Calculated properties

Calculations on ordered Ge0.25Si0.75 (space group P-4m2) with DFT-HSE06 yield an atomic volume of 20.7 Å³ per atom.
With DFT-r2SCAN, we obtain for Al5As3S3 (space group Pmm2) an atomic volume of 22.9 Å³ per atom.
Calculations on ordered Mg0.5Zn0.5S (space group P-4m2) with DFT-r2SCAN yield an atomic volume of 21.1 Å³ per atom.
Calculations on RuIn2 (space group P4/mmm) with DFT-r2SCAN yield an atomic volume of 21.1 Å³ per atom.
Calculations on Ba3Ni2O6 (space group I4/mmm) with DFT-r2SCAN yield an atomic volume of 14.9 Å³ per atom.
Calculations on Mn3Co4Ga (space group R-3m) with DFT-r2SCAN yield an atomic volume of 11.8 Å³ per atom.
With DFT-r2SCAN, we obtain for AgCr5S8 (space group Cm) an atomic volume of 19.1 Å³ per atom.
Calculations on V2OF8 (space group P2/c) with r2SCAN+U yield an atomic volume of 14.0 Å³ per atom.
Calculations on Fe2Co2Al (space group R-3m) with DFT-r2SCAN yield an atomic volume of 11.6 Å³ per atom.
With DFT-r2SCAN, we obtain for Sc3MgC4 (space group Immm) an atomic volume of 12.1 Å³ per atom.
Calculations on Li7W5O16 (space group P1) with r2SCAN+U+rVV10 yield an atomic volume of 10.3 Å³ per atom.
Calculations on NaLaRuH6 (space group F-43m) with DFT-r2SCAN yield an atomic volume of 10.8 Å³ per atom.
With r2SCAN+U, we obtain for pyrochlore Lu2V2O7 an atomic volume of 11.0 Å³ per atom.
With r2SCAN+rVV10, we obtain for Ba2Sc2O5 (space group Pbam) an atomic volume of 15.5 Å³ per atom.
With r2SCAN+U+rVV10, we obtain for VWO4 (space group Pbcn) an atomic volume of 10.5 Å³ per atom.
With DFT-r2SCAN, we obtain for Fe2Ni3 (space group P4/mmm) an atomic volume of 11.0 Å³ per atom.
With DFT-r2SCAN, we obtain for Ba4Mo3O10 (space group I4/mmm) an atomic volume of 14.3 Å³ per atom.
With DFT-r2SCAN, we obtain for Li3Fe3OF7 (space group Cc) an atomic volume of 11.0 Å³ per atom.
With DFT-r2SCAN, we obtain for ThOsSi3 (space group I4mm) an atomic volume of 17.9 Å³ per atom.
Calculations on Rh2Te3 (space group R-3c) with DFT-r2SCAN yield an atomic volume of 23.2 Å³ per atom.
Calculations on Ta4Fe2N (space group Fd-3m) with DFT-r2SCAN yield an atomic volume of 14.0 Å³ per atom.
With DFT-r2SCAN, we obtain for chalcopyrite-type ZnSiP2 an atomic volume of 18.9 Å³ per atom.
With DFT-r2SCAN, we obtain for ordered Zr0.5Ti0.5Co (space group Fm-3m) an atomic volume of 15.0 Å³ per atom.
With DFT-r2SCAN, we obtain for Y3Ni3Ga8 (space group Immm) an atomic volume of 16.9 Å³ per atom.
Experimentally, SrSiN2 (P21/c) has a volume of 13.81 Å³/atom (diffraction). Calculations on SrSiN2 (space group Cmce) with DFT-r2SCAN yield an atomic volume of 13.7 Å³ per atom.
Calculations on Ti3Pd2 (space group I4/mmm) with DFT-r2SCAN yield an atomic volume of 15.8 Å³ per atom.
Calculations on AlCrF5 (space group Immm) with r2SCAN+U yield an atomic volume of 12.0 Å³ per atom.
Calculations on LaRu5 (space group P6/mmm) with DFT-r2SCAN yield an atomic volume of 17.5 Å³ per atom.
Calculations on Li4InF7 (space group P-1) with DFT-r2SCAN yield an atomic volume of 11.8 Å³ per atom.
Calculations on Er3NiSi3 (space group C2/m) with DFT-r2SCAN yield an atomic volume of 19.0 Å³ per atom.
With DFT-r2SCAN, we obtain for ZrNb2C3 (space group Immm) an atomic volume of 11.8 Å³ per atom.
With DFT-r2SCAN, we obtain for DyV2Ga4 (space group I4/mmm) an atomic volume of 16.5 Å³ per atom.